DFT results

ReB<sub>2</sub> (P6<sub>3</sub>/mmc, hexagonal) by HISS → density of states within about 0.4 eV of the Fermi level 0.289 states/eV per atom
CoPt<sub>4</sub> (I4/m, tetragonal) by MACE-MPA-0 (machine-learned potential) (remark: without LO-TO splitting) → highest zone-center phonon frequency 170 cm-1
ScVO4 (P2/c) by GGA-PBEsol → lowest optical phonon at the zone centre (negative if imaginary) 91.61 cm⁻¹, mean electronic relative permittivity 6.789, mean lattice thermal conductivity at 300 K 4.148 W/(m K), mean lattice thermal conductivity at 300 K with a single isotope of each element 4.149 W/(m K), long-wavelength refractive index (mean over directions) 2.606
Ru<sub>2</sub>Ga<sub>3</sub> (I4/mmm, tetragonal), -0.75% uniaxial strain along [100] by r²SCAN (remark: without LO-TO splitting) → highest zone-center phonon frequency 240 cm-1
CaVZnF<sub>6</sub> (P312, trigonal) by MACE-MPA-0+D3(BJ) (machine-learned potential) → bulk modulus 81 GPa
ordered Cd<sub>0.5</sub>Hg<sub>0.5</sub>Sn<sub>0.5</sub>Ge<sub>0.5</sub>As<sub>2</sub> (I-4, tetragonal) by LDA → volume 25.9 Å³/atom
Ca<sub>3</sub>Ag<sub>2</sub>Zn<sub>2</sub>P<sub>4</sub> (P-3m1, trigonal) by HSE06 → volume 20.5 Å³/atom
stannite-type Cu<sub>2</sub>MnSnSe<sub>4</sub>, +2% biaxial strain in the (001) plane, other dimensions held by GGA-PBEsol → lowest optical phonon at the zone centre (negative if imaginary) 58.26 cm⁻¹
tetragonal AgInS<sub>2</sub>, +2% uniaxial strain along [100] by GGA-PBEsol → lowest optical phonon at the zone centre (negative if imaginary) 32.62 cm⁻¹
Cd4As5P3 (P2) by r²SCAN → mean distance from As to its 4 nearest neighbours 2.552 Å, mean distance from P to its 4 nearest neighbours 2.478 Å
AlSe (Pnnm, orthorhombic) by GGA-PBEsol → volume 26.1 Å³/atom
Rh<sub>3</sub>Pt<sub>3</sub>Au<sub>2</sub>Zn<sub>4</sub> (I4/mmm, tetragonal) by PET-OMAD-S (machine-learned potential) → volume 14.2 Å³/atom
Ti<sub>2</sub>NbMg (P4/mmm, tetragonal) by WC → computed band gap 0.00 eV
HgSb<sub>2</sub>Se<sub>2</sub>Cl<sub>2</sub> (C2/m, monoclinic), +2.4% biaxial strain in the (001) plane by HSE06 → computed smallest direct gap 1.471 eV
BeCdSi<sub>2</sub>As<sub>4</sub> (I-4, tetragonal) by PET-MAD-S 1.6+D3(BJ) (machine-learned potential) → shear modulus (Hill average) 43.72 GPa, Young's modulus (Hill average) 109.5 GPa, elastic constant C11 113.2 GPa, elastic constant C12 54.24 GPa, elastic constant C13 53.81 GPa, elastic constant C33 112.2 GPa
In<sub>4</sub>AlGaN<sub>6</sub> (Pm, monoclinic) by GFN1-xTB (tight binding) → transverse speed of sound in a polycrystal 2.500 km/s, elastic Debye temperature 333.7 K
β-MgAgSb (P4/nmm) by GGA-PBEsol → volume 21.7 Å³/atom; vs experiment: MgAgSb (I-4c2): volume 22.27 Å³/atom (diffraction)
TeS (P1, triclinic), -3% biaxial strain in the (001) plane by r²SCAN (remark: doubtful: it relaxed to a cell whose proportions differ from the given one's by over 8%) → volume 29.4 Å³/atom
Ba3FeBi2O9 (P-3m1), at 6 GPa by PET-OMat-S (machine-learned potential) (remark: without LO-TO splitting) → highest zone-center phonon frequency 651 cm-1
ZnScS<sub>2</sub> (R-3m, rhombohedral) by HSE06 → elastic constant C13 23.09 GPa, elastic constant C33 159.4 GPa, elastic constant C44 32.43 GPa, Poisson's ratio (Hill average) 0.234, longitudinal speed of sound in a polycrystal 5.532 km/s, transverse speed of sound in a polycrystal 3.260 km/s
AlN by HSE06 → computed smallest direct gap 5.630 eV; vs experiment: band gap 6.1 eV (wurtzite, 0 K)
ordered BiSbS<sub>0.5</sub>Se<sub>0.5</sub>Te<sub>2</sub> (Cm, monoclinic), +2% uniaxial strain along [001], other dimensions held by optPBE-vdW → computed smallest direct gap 0.420 eV
Pd5In (P-62m) by MACE-MPA-0 (machine-learned potential) → volume 16.2 Å³/atom
RhInBr<sub>6</sub> (C2, monoclinic) by N12 → mean electron effective mass 2.23 m_e
ordered CoSn<sub>0.25</sub>Ge<sub>1.75</sub> (P-43m, cubic) by SevenNet-0 (machine-learned potential) → bulk modulus 109 GPa
Zr<sub>2</sub>CoNi (P2<sub>1</sub>/m, monoclinic), -1% biaxial strain in the (001) plane by r²SCAN (remark: without LO-TO splitting) → highest zone-center phonon frequency 223 cm-1
CaFe<sub>2</sub>Si<sub>2</sub> (I4/mmm, tetragonal), +1% uniaxial strain along [100] by r²SCAN → computed band gap 0.00 eV
Ti3C (R-3c), on the lattice of Ti3O by r²SCAN → lowest optical phonon at the zone centre (negative if imaginary) -79.16 cm⁻¹
SrCuTeF (P4/nmm), -1.2% uniaxial strain along [100] by rev-vdW-DF2 → computed smallest direct gap 1.450 eV
Mg2HgCd2S5 (I-4m2), at 1.5 GPa by rev-vdW-DF2 → volume 24.4 Å³/atom
MgSiN<sub>2</sub> (R-3m, rhombohedral) by SOGGA → density of states within about 0.2 eV of the Fermi level 0.078 states/eV per atom
V<sub>3</sub>Nb<sub>3</sub>Pt<sub>2</sub> (R32, rhombohedral), on the lattice of Ta3Nb3Pt2 by r²SCAN → net magnetic moment 0.38 μB/atom